At the LAK level, alpha-nickel(II) sulfide shows a heat of formation of -0.60 eV per atom. Experiment gives NiS (P63/mmc) a formation enthalpy of -92.8 kJ/mol, or -0.481 eV/atom (NiAs type, 298 K).

At the RPA level, YCl3 (yttrium chloride) (C2/m) (r2SCAN+rVV10 optimized structure) shows a heat of formation of -2.59 eV per atom. Experimentally, YCl3 (C2/m) has a formation enthalpy of -1006 kJ/mol (298 K, solution calorimetry in 4 N HX).

At the AM05 level, Heusler Co2FeSi shows a heat of formation of -0.41 eV per atom. As measured, it has a formation enthalpy of -154 kJ/mol (powder, 298 K, high-temperature direct synthesis calorimetry).

At the revPBE+D3 level, cubic Sc2O3 (Ia-3) shows a heat of formation of -3.55 eV per atom. Measurements on it find a formation enthalpy of -455.6 kcal/mol (298 K).

At the optB86b-vdW level, olivine-type lithium nickel phosphate shows a heat of formation of -1.97 eV per atom.

At the r2SCAN level, CsSbS2 (P21/c) shows a heat of formation of -0.88 eV per atom.

According to MS2, Nb4AlC3 (P63/mmc) has a heat of formation of -0.59 eV per atom.

According to vdW-DF2, D0a NbNi3 has a heat of formation of -0.30 eV per atom. Measurements on it find a formation enthalpy of -130 kJ/mol (give or take 0.049, by calorimetry).

According to r2SCAN, B27-titanium monoboride has a heat of formation of -0.89 eV per atom. Measurements on it find a formation enthalpy of -160.25 kJ/mol (298 K).

According to RPBE, antifluorite Mg2Ge (Fm-3m) has a heat of formation of -0.26 eV per atom. Measurements on it find a formation enthalpy of -27.53 kcal/mol, or -0.3979 eV/atom (298 K).

At the BEEF-vdW level, tetragonal pentamolybdenum trisilicide shows a heat of formation of -0.40 eV per atom. When it is measured, the formation enthalpy is -0.369 eV/atom (298 K).

According to PBE0, triclinic CuWO4 (P-1) has a heat of formation of -1.67 eV per atom. Experimentally, it has a formation enthalpy of -1105 kJ/mol (298 K).

At the r²SCAN0 level, LaRu4P12 (Im-3) shows a heat of formation of -0.92 eV per atom.

At the HSE06 level, RhSi (rhodium silicide) (P21/c) shows a heat of formation of -1.00 eV per atom. Experiment gives RhSi (P213) a formation enthalpy of -122.17 kJ/mol.

At the revPBE level, Sc5Si3 (P63/mcm) shows a heat of formation of -0.75 eV per atom. In experiments on it, the formation enthalpy is -0.9316 eV/atom (solute-solvent drop calorimetry at 1473 K).

At the revPBE+D3 level, Na2B8O13 (disodium octaborate) (P21/c) shows a heat of formation of -2.32 eV per atom. Experimentally, it has a formation enthalpy of -5902.8 kJ/mol (298 K).